First-principles data

- 4H diamond (carbon), -0.8% uniaxial deformation along [0001]: WC calculated electronic band gap 4.41 eV; vs measured: unstrained C (diamond, Fd-3m): band gap 5.4 eV (300 K)
- trigonal ZnCdMg2O4 in P3m1, P3m1 ordering, 10% unlike pairs: HSE calculated electronic band gap 2.23 eV
- CdCoSe2 in Cm: HSE calculated electronic band gap 2.06 eV
- tetragonal InAgKCsCl6 in P42/mmc: GGA-PBEsol (remark: doubtful: the gap is so narrow that the bands may be crossed or inverted) calculated electronic band gap 0.09 eV
- tetragonal NbHfO4 in P-4m2, +1.5% uniaxial deformation along [100]: GGA-PBE calculated electronic band gap 0.00 eV
- tetragonal Pb2SrBaO6 in P4/mmm: SCAN calculated electronic band gap 0.00 eV
- hexagonal AgRu in P-6m2: GGA-PBEsol calculated electronic band gap 0.00 eV
- Be2GaN2Cl in P-6m2: GGA-PBE calculated electronic band gap 0.84 eV
- hexagonal NbInC2 in P63mc: HSE06@PBE calculated electronic band gap 1.17 eV
- RbLuO2 in R-3m: r²SCAN calculated electronic band gap 3.82 eV
- Pb3SO6 in Cmcm: PBE0@PBE calculated electronic band gap 4.61 eV
- cubic barium zirconate, under 9 GPa: HSE calculated electronic band gap 4.76 eV; vs measured: BaZrO3 (cubic perovskite, Pm-3m) at ambient pressure: band gap 4.8 eV (powder, UV-visible spectroscopy)